First-principles data

We ran SevenNet-l3i5 (machine-learned potential) on Sr2GaNbO6 (space group P4/mmm) (remark: without LO-TO splitting) and found that its ω_max(Γ) is 730 cm⁻¹.
When TiSiC2 (space group No. 186) (-1.6% equibiaxial strain in (11-20)) is calculated with PBE (remark: without LO-TO splitting), the ω_max(Γ) is 810 cm⁻¹.
When 2H delafossite CuInO2 (+3.6% biaxial strain in (0001), no Poisson relaxation) is calculated with PET-OMAD-S+D3(BJ) (machine-learned potential) (remark: without LO-TO splitting), the ω_max(Γ) is 668 cm⁻¹. In experiments on unstrained CuInO2 (3-layer polytype, R-3m), the highest zone-centre phonon is 678 cm⁻¹ (powder, Raman).
We ran PET-OMAD-S (machine-learned potential) on Na6PBi (space group P-6m2) (+2.25% biaxial strain in the (0001) plane) (remark: without LO-TO splitting) and found that its ω_max(Γ) is 213 cm⁻¹.
When ordered Sn0.5Ge0.5 (space group No. 216) (1.5 GPa) is calculated with PET-OMat-S (machine-learned potential) (remark: without LO-TO splitting), the ω_max(Γ) is 230 cm⁻¹.
When ordered W0.5Mo0.5SeTe (space group No. 156) (+2.25% biaxial strain in (0001), no Poisson relaxation) is calculated with PBE+D3(BJ) (remark: without LO-TO splitting), the ω_max(Γ) is 313 cm⁻¹.
When MoCoSi (space group No. 216) is calculated with PBEsol (remark: without LO-TO splitting), the ω_max(Γ) is 331 cm⁻¹.
When BAs (space group No. 187) is calculated with GFN1-xTB (tight binding) (remark: without LO-TO splitting), the ω_max(Γ) is 866 cm⁻¹. Experimentally, BAs (zinc blende, F-43m) has a highest zone-centre phonon of 698 cm⁻¹ (single crystal, 294 K, Raman spectroscopy).